{"compound": "Sc2Se", "space_group": "I4/mmm", "method": "rMS-RPBEl", "V/N [A^3/atom]": 20.0}
{"compound": "BaZn", "space_group": "P4/mmm, No. 123", "method": "DFT (LDA)", "theoretical Eg [eV]": 0.00}
{"compound": "BiAsS", "space_group": "C2/m, No. 12", "system": "at 1 GPa", "method": "HSE06+D3(BJ)", "remark": "doubtful", "theoretical Eg [eV]": 0.26}
{"compound": "MgO", "space_group": "I4/m", "method": "DFT-r2SCAN", "total (electronic + ionic) dielectric constant": 4.8, "measured": "MgO (Fm-3m): static permittivity 9.65"}
{"compound": "ordered Mg0.75Hg0.25S0.5Se0.5", "space_group": "R3m, No. 160", "method": "r²SCAN+D3(BJ)", "ΔEf [eV per atom]": -1.22}
{"compound": "Ga7N2P2As3", "space_group": "R3m, No. 160", "method": "PET-OMat-S (machine-learned potential)", "V/N [A^3/atom]": 19.4}
{"compound": "AlAsO4 (aluminum arsenate)", "space_group": "I-4, No. 82", "method": "HSE06+BSE", "Eb^exc of the direct-exciton ground state [eV]": 1.904, "lowest dipole-allowed exciton energy [eV]": 5.492, "real part of the complex refractive index at 589 nm with excitonic effects": 1.591, "measured": "AlAsO4 (trigonal, P3121): refractive index 1.596 (at 589.6 nm)"}
{"compound": "ordered In0.5Ga0.5N", "space_group": "P-4m2, No. 115", "system": "+2% biaxial strain in the (100) plane", "method": "LDA+SOC", "remark": "doubtful: the gap is so narrow that the bands may be crossed or inverted", "theoretical minimum direct band gap [eV]": 0.091, "measured": "In0.5Ga0.5N (alloy, wurtzite, P63mc): band gap 1.75 eV (film, 295 K, optical absorption)"}
{"compound": "SrCa2Ni3Si6", "space_group": "C2/m, No. 12", "method": "rVV10", "remark": "doubtful: it includes the strain energy of another functional's geometry", "mixing enthalpy with respect to R-3m SrNiSi2 and R-3m CaNiSi2 [meV atom⁻¹]": 5.668}
{"compound": "ordered Cd0.25Hg0.25Zn0.5Te0.5Se0.5", "space_group": "P2, No. 3", "method": "PBE0", "polycrystalline transverse sound velocity [km s⁻¹]": 1.807, "θD^el [K]": 196.4}
{"compound": "M'-lutetium tantalate", "space_group": "P2/c, No. 13", "system": "on the lattice of InTaO4", "method": "DFT-HSE06", "theoretical minimum direct band gap [eV]": 6.039}
{"compound": "ordered Cd0.4Hg0.6Se", "space_group": "R3m, No. 160", "method": "HISS", "V/N [A^3/atom]": 28.7}